C5H12ClNO2 (P21): theory against experiment

### Volume
| source | value | notes |
|---|---|---|
| r2SCAN+rVV10 | 8.76 Å³/atom | calculated |
| lab | 9.50 Å³/atom | diffraction |